How well do first-principles methods describe TiF2 (Fm-3m)?

Lattice constant a
- calculated, DFT (PBEsol): 5.097 Å
- calculated, DFT (r2SCAN): 5.143 Å
- experiment: 5.156 Å (fluorite)
- experiment: 5.155 Å (fluorite, 298 K, X-ray powder diffraction)

Volume
- calculated, hybrid DFT (HSE06): 11.44 Å³/atom
- calculated, r2SCAN+rVV10: 11.14 Å³/atom
- calculated, PET-OMat-S (machine-learned potential): 11.67 Å³/atom
- calculated, SevenNet-0 (machine-learned potential): 11.68 Å³/atom
- calculated, DFT (r2SCAN): 11.34 Å³/atom
- calculated, DFT (PBE): 11.64 Å³/atom
- calculated, DFT (PBEsol): 11.03 Å³/atom
- calculated, r2SCAN+U: 11.46 Å³/atom
- calculated, SevenNet-l3i5 (machine-learned potential): 11.64 Å³/atom
- calculated, DFT (LDA): 10.52 Å³/atom
- calculated, CHGNet 0.3.0 (machine-learned potential): 11.65 Å³/atom
- calculated, MACE-MPA-0 (machine-learned potential): 11.72 Å³/atom
- experiment: 11.42 Å³/atom (diffraction)